Simulation summary

La₂Ir₃RhGe₄ in #115, at 20 GPa by MGGAC (remark: doubtful) → 589 nm refractive index 2.876
Ba₄O₂TeSe in #38 by MACE-MPA-0 (machine-learned potential) → average volume per atom 32.9 A^3/atom
Si₄Ge₇C₅ in #6 by DFT (r2SCAN) → average volume per atom 15.8 A^3/atom
Pd₄NiCoSn₂ in #47 by DFT (PBEsol) → total magnetic moment per atom 0.15 μB/atom
CdPb₃S₃Se in #160 by DFT (PBEsol) → average electron effective mass 0.23 m0
AsS in Cmc21 by DFT (LDA) → average volume per atom 19.6 A^3/atom [lab value: AsS (P21/c): volume 25.04 Å³/atom (diffraction)]
Hf₂TiRu in #123 by DFT (r2SCAN) → calculated density 11.50 g/cm^3, mean NN distance 2.834 Å, cell length a 3.224 Å, c 7.030 Å, mean Ti-site bond distance (CN = 14) 3.124 Å
YIr₂Si₂ in #129, +2.4% uniaxial strain along [001] by PET-OMat-S (machine-learned potential) → average volume per atom 17.0 A^3/atom [lab value: unstrained YIr2Si2 (P4/nmm): volume 16.12 Å³/atom (293 K, diffraction)]
barite-type BaCrO₄ by DFT (r2SCAN) → average volume per atom 15.5 A^3/atom [lab value: volume 15.38 Å³/atom (diffraction)]
TeP2O6F2 in P-3, +1% biaxial strain in the (0001) plane by r²SCAN+D3(BJ) → strain energy per atom 0.173 meV per atom, mean in-plane stress σ∥ (positive = tensile) 0.451 GPa
Mg₂SnZnO₄ in #10, at 4 GPa by M06-SX → calculated direct gap Eg,dir 2.315 eV
TiCrFe₂Ir₂Al₂ in #115 by SevenNet-l3i5 (machine-learned potential) (remark: not the ground state) → average volume per atom 13.1 A^3/atom
Ti₄N₂O₅ in #108 by DFT (PBEsol) → elastic stiffness c13 110.1 GPa, elastic stiffness c33 475.4 GPa, elastic stiffness c44 84.98 GPa, polycrystalline Poisson's ratio ν (Hill average) 0.289, vL (polycrystal) 9.065 km/s, polycrystalline transverse sound velocity 4.936 km/s
Cu₃AgAl₃ in #146 by PET-OMAD-S (machine-learned potential) → energy measured from that of the P1 ordering with an unlike-pair fraction of 50% 9.673 meV per atom
rocksalt CrC, -3% biaxial strain in the (001) plane by MACE-MPA-0 (machine-learned potential) → lowest Γ-point phonon frequency excluding acoustic modes (imaginary reported as negative) -157.7 cm^-1
Sc₃PdNi₂ in #123 by DFT (r2SCAN) → electronic density of states near the Fermi level (within about 0.2 eV) 0.582 states/eV per atom, isotropic shear modulus μ (Hill approximation) 43.60 GPa, VRH Young's modulus 116.5 GPa, elastic stiffness c11 168.8 GPa, elastic stiffness c12 86.03 GPa, elastic stiffness c13 96.64 GPa
MoCo₄Al₅ in #123 by PET-OMat-S (machine-learned potential) → elastic stiffness c44 131.7 GPa, polycrystalline Poisson's ratio ν (Hill average) 0.284, vL (polycrystal) 6.887 km/s, polycrystalline transverse sound velocity 3.784 km/s, elastic-constant Debye temperature TD 543.7 K
C₇H₈O₂Te in #2, -1.5% uniaxial strain along [010] by rVV10 → average volume per atom 10.5 A^3/atom
LaAlS₃ in #167, -1.5% uniaxial strain along [1-100] by PET-MAD-S 1.6 (machine-learned potential) → average volume per atom 20.5 A^3/atom
Fe₈Pd₃Pt₂Ni₃ in #38 by SevenNet-0 (machine-learned potential) → enthalpy of formation -0.06 eV atom⁻¹
NbMo in #221 by HSE12s (remark: without LO-TO splitting) → highest optical phonon frequency at Γ 265 cm^-1
HfAlIr₂ in #225 by CHGNet 0.3.0 (machine-learned potential) → average volume per atom 15.9 A^3/atom
C₂H₅N₇O₄ in #14, at 0.5 GPa by CHGNet 0.3.0+D3(BJ) (machine-learned potential) (remark: doubtful: it relaxed to a cell whose proportions differ from the given one's by over 8%) → average volume per atom 9.1 A^3/atom [lab value: C2H5N7O4 (P21/c) at ambient pressure: volume 9.37 Å³/atom (153 K, diffraction)]
TaWC2 in Imm2, on the lattice of TaWN2 by DFT (r2SCAN) → incompressibility 413 GPa
K4NiO4 in C2/m, spins alternating (110) planes by DFT (PBEsol) → average volume per atom 17.2 A^3/atom
BeMn₄Se₃Te₂ in #44 by hybrid DFT (HSE06) (remark: not the ground state) → maximum spin magnetic moment on a single atom 4.553 Bohr magnetons
Ag₃CuCl₈ in #166 by DFT (r2SCAN) → average volume per atom 21.3 A^3/atom
TaOF₂ in #123 by DFT (r2SCAN) → elastic stiffness c13 31.89 GPa, elastic stiffness c33 594.9 GPa, elastic stiffness c44 27.00 GPa, polycrystalline Poisson's ratio ν (Hill average) 0.362, vL (polycrystal) 5.960 km/s, polycrystalline transverse sound velocity 2.772 km/s
Li3UO4 in I4/mmm by DFT (r2SCAN) → maximum spin magnetic moment on a single atom 1.088 Bohr magnetons
InSe in #194, started as wurtzite by HSE06+D3(BJ) (remark: doubtful: it includes the strain energy of another functional's geometry) → enthalpy of formation -0.33 eV atom⁻¹ [lab value: InSe (phase not stated): formation enthalpy -28.2 kcal/mol (298 K, combustion calorimetry)]
NbAgGe₂ in #129 by DFT (LDA) → average volume per atom 16.0 A^3/atom
Zn₂HgS₂Te in #119, at 6 GPa by GLLB-SC → calculated band gap Eg 1.28 eV